DFT results

Within PET-OMAD-S (machine-learned potential), BaPdSn2 (Pnma) is found to have a volume of 26.0 Å³ per atom.

Within HSE06 hybrid DFT, CrNiF6 (R-3) ((0001) biaxial strain, ε = -2%) is found to have a strain normal to the (0001) plane of 1.083 %.

CrIr2Zn (P4/mmm) was studied in DFT (PBEsol), where its volume equals 13.2 Å³ per atom.

In2S3 (Cc) (uniaxial [010] strain of -4.5%) was studied in CAM-B3LYP, where its theoretical smallest direct gap equals 5.386 eV. Measurements on unstrained In2S3 (β, tetragonal, spinel type, I41/amd) find a smallest direct gap of 2.03 eV.

Mn2PbAl (P4/mmm) was studied in DFT-LDA, where its theoretical band gap equals 0.00 eV.

A 2D sheet of ZrSnS2Se2 (isotropic in-plane strain of -1%) was studied in r2SCAN meta-GGA, where its mean distance to the nearest neighbour equals 2.595 Å, its height between the outermost atoms equals 3.230 Å, its shortest distance from S to its first shell of neighbours equals 2.531 Å and its longest distance from S to its first shell of neighbours equals 2.678 Å.

Pt4S (P-42_1c) was studied in PET-OMat-S (machine-learned potential) (remark: without LO-TO splitting), where its top optical phonon equals 291 cm⁻¹.

Be8HfTa3 (Fmmm) was studied in DFT (PBEsol), where its energy of formation equals -0.18 eV per atom.

Within MN12-L, Re3Ir (Pm-3m) ((001) biaxial strain, ε = +1%) is found to have a density of states within about 0.2 eV of the Fermi level of 0.708 states/eV per atom and a mean Fermi velocity of 5.659 10⁵ m/s.

CaO6Br2 (C2/c) was studied in SevenNet-0 (machine-learned potential), where its volume equals 15.9 Å³ per atom.

Cd3Zn2Te5 (Cm) was studied in MS-PBEl, where its theoretical smallest direct gap equals 1.007 eV. When Zn0.40Cd0.60Te (alloy, F-43m) is measured, the band gap is 1.84 eV (film, 4.5 K, exciton photoluminescence plus binding energy).

In4NAs3 (P3m1) (uniaxial [0001] strain of +3%) was studied in GFN1-xTB (tight binding), where its energy relative to the unstrained cell equals 5.271 meV/atom and its uniaxial stress, positive in tension equals 2.073 GPa.

Y6P3As2Bi (C2/m) (on the lattice of La6P3As2Bi) was studied in DFT (PBEsol), where its density of states within about 0.4 eV of the Fermi level equals 0.149 states/eV per atom.

Sc2SbSe (R-3m) (on the lattice of Sc2SbTe) was studied in DFT (PBEsol), where its bulk modulus equals 48 GPa.

Bi2S2Se (Immm) was studied in DFT-LDA (remark: doubtful), where its hole mass (harmonic mean over directions) equals 0.213 m_e.

Ga2AlN3 (C2221) was studied in HSE06 hybrid DFT, where its lattice constant a equals 4.451 Å, its lattice constant b equals 13.37 Å, its lattice constant c equals 4.457 Å, its density equals 5.223 g/cm³ and its mean distance to the nearest neighbour equals 1.909 Å.

Within r2SCAN+D3(BJ), ZrTaS2Te2 (P3m1) is found to have a lattice constant a of 3.663 Å, a lattice constant c of 12.77 Å, a density of 6.621 g/cm³ and a mean distance to the nearest neighbour of 2.627 Å.

Within HSE06+D3(BJ), C31H19N3 (Cc) (at 4.5 GPa) is found to have a theoretical band gap of 2.81 eV.

NpIr2Si2 (P4/nmm) (uniaxial [001] strain of +0.75%) was studied in DFT (PBEsol) (remark: not the ground state), where its mean transverse strain equals -0.259 %.

Within LAK, HgMnF6 (C2/m) is found to have a net moment of 0.38 μB per atom.

Sc3Au2Zn4 (C2/m) was studied in r2SCAN+SOC, where its volume equals 17.5 Å³ per atom.

Within LAK, SrSc2HfO6 (R-3) (remark: doubtful) is found to have a hole mass (harmonic mean over directions) of 2.933 m_e.

Ba3Pb5O8 (I4mm) was studied in DD-r2SCANH, where its theoretical smallest direct gap equals 3.078 eV and its median energy of the optical transitions equals 6.465 eV.

Within r2SCAN meta-GGA, Na2HCl (P4/mmm) is found to have an elastic Debye temperature of 389.0 K.

CO2 (Pbcn) was studied in r2SCAN+D3(BJ) (remark: doubtful), where its lattice constant a equals 4.792 Å and its lattice constant b equals 6.261 Å.

Within DFT (PBEsol), CuGaCl3Br (P1) is found to have a theoretical smallest direct gap of 1.982 eV.

Within r2SCAN meta-GGA, ε-Ti2N ((110) biaxial strain, ε = +2.4%) is found to have a volume of 12.8 Å³ per atom. Experiment gives unstrained Ti2N (P42/mnm) a volume of 12.37 Å³/atom (diffraction).

SnHg2Zn3Se6 (C2) was studied in DFT (PBEsol), where its volume equals 21.1 Å³ per atom.

Within HSE06 hybrid DFT, Ba4AsI5 (Immm) is found to have a theoretical band gap of 2.20 eV.

CTe2 (Ibam) (input structure in space group C2/c) was studied in MS-PBEl, where its theoretical smallest direct gap equals 0.359 eV.

Au3BiSe4 (I-42m) was studied in r2SCAN meta-GGA, where its energy of formation equals 0.01 eV per atom.

Ta4CrW3N4 (I4mm) ((001) biaxial strain, ε = -1.5%) was studied in r2SCAN meta-GGA, where its lattice constant a equals 4.264 Å, its lattice constant c equals 15.69 Å, its density equals 16.11 g/cm³, its mean distance to the nearest neighbour equals 2.168 Å, its shortest distance from Cr to its first shell of neighbours equals 2.122 Å and its longest distance from Cr to its first shell of neighbours equals 2.122 Å.